CaGa6 (space group Pm-3m, cubic)
functional: r2SCAN
volume: 29 Å³/atom

GaIn3O6 (space group R3, rhombohedral), +0.75% biaxial strain in the (0001) plane
functional: PET-OMat-S (machine-learned potential)
volume: 13 Å³/atom

Rb2MnF6 (space group Fm-3m), +1.6% biaxial strain in the (111) plane
functional: PET-OMat-S+D3(BJ) (machine-learned potential)
volume: 18 Å³/atom
measured: unstrained Rb2MnF6 (Fm-3m): volume = 16.64 Å³/atom (diffraction)

O6SbSn2Ta (space group P4/mmm, tetragonal), at 8 GPa
functional: PBE
volume: 14 Å³/atom